Simulation summary

trigonal CInLaN₂O₂ (space group P3m1) by r²SCAN -> volume 14.6 Å³ per atom
monoclinic Cu₂NiO₄Zr (space group P2/m) by GGA-PBEsol -> volume 12.0 Å³ per atom
monoclinic GaGeMg₂ (space group C2) by r²SCAN -> volume 19.7 Å³ per atom
YRuIr (space group Imma), -3% biaxial strain in the (001) plane by GGA-PBEsol -> volume 17.0 Å³ per atom
cubic AlPd₃ (space group Pm3̄m) by GGA-PBEsol -> volume 14.3 Å³ per atom
rhombohedral BIn₄P₄Sb (space group R3m), at p = 3 GPa by GGA-PBEsol -> volume 23.2 Å³ per atom
trigonal AuY₃Zn₂ (space group P3̄m1) by GGA-PBEsol -> volume 22.0 Å³ per atom
monoclinic ordered SnPbS₁.₅Se₀.₅ (space group Cm) by PET-OMat-S (machine-learned potential) -> volume 26.9 Å³ per atom
trigonal HfLaNbO₆ (space group P3̄1c), under biaxial strain of +0.5% in the (0001) plane by GGA-PBEsol -> volume 14.1 Å³ per atom
Sc2InGaN4 (space group Amm2), -1.2% uniaxial strain along [100] by r²SCAN -> volume 14.0 Å³ per atom
trigonal Ga₄In₂PSb₅ (space group P3m1) by r²SCAN -> volume 29.4 Å³ per atom
Y2ZnIn (space group P4/mmm) by r2SCAN+rVV10+SOC -> volume 24.2 Å³ per atom
cubic PtRh₄Ti (space group F4̄3m) by GGA-PBEsol -> volume 14.8 Å³ per atom
tetragonal CS₃Sc₄ (space group I4/mmm) by N12 -> volume 15.8 Å³ per atom
rhombohedral MoN₃Ta₂ (space group R32) by HISS -> volume 10.3 Å³ per atom
trigonal Mg₂PbS₃ (space group P3̄m1), under biaxial strain of +1% in the (0001) plane by GGA-PBEsol -> volume 20.3 Å³ per atom
tetragonal ordered GaSb₀.₄As₀.₆ (space group I4̄m2) by PET-OMat-S (machine-learned potential) -> volume 26.2 Å³ per atom
tetragonal PSiSr (space group P4/nmm) by GGA-PBEsol -> volume 24.4 Å³ per atom
orthorhombic CdHf₂N (space group Cmcm) by HSE -> volume 16.5 Å³ per atom
hexagonal CsDyS₂ (space group P6₃/mmc) by PET-OMat-S (machine-learned potential) -> volume 29.3 Å³ per atom
K2SrMgBi2 (space group P-4m2) by MACE-MPA-0 (machine-learned potential) -> volume 39.2 Å³ per atom
hexagonal CuNbSn (space group P6₃/mmc) by HISS -> volume 16.8 Å³ per atom
zinc-blende MgSe, under biaxial strain of -0.8% in the (001) plane by GGA-PBEsol -> volume 26.0 Å³ per atom
monoclinic AlGeY (space group P2₁/m) by N12 -> volume 19.5 Å³ per atom [observed: AlGeY (Cmcm): volume 20.31 Å³/atom (diffraction)]
cubic AlNbO₆PbSr (space group F4̄3m) by HSE -> volume 11.9 Å³ per atom
WMoRhRu (space group Pmmm) by GAM -> volume 14.8 Å³ per atom
orthorhombic As₃Ga₂In (space group C222₁) by GGA-PBEsol -> volume 24.4 Å³ per atom
monoclinic AlCdOSb (space group Cm) by MACE-MPA-0 (machine-learned potential) -> volume 23.0 Å³ per atom
NbNi3 (space group Pmmn), -1% uniaxial strain along [010] by PET-OMAD-S (machine-learned potential) -> volume 11.8 Å³ per atom [observed: unstrained NbNi3 (Pmmn): volume 12.32 Å³/atom (diffraction)]
orthorhombic GeSi₅ (space group Imm2) by Tersoff (force field) -> volume 20.4 Å³ per atom
Nb2VMn3 (space group P4/mmm) by HSE -> volume 13.3 Å³ per atom
tetragonal Au₂Cu₄Pt (space group I4/mmm) by rVV10 -> volume 16.2 Å³ per atom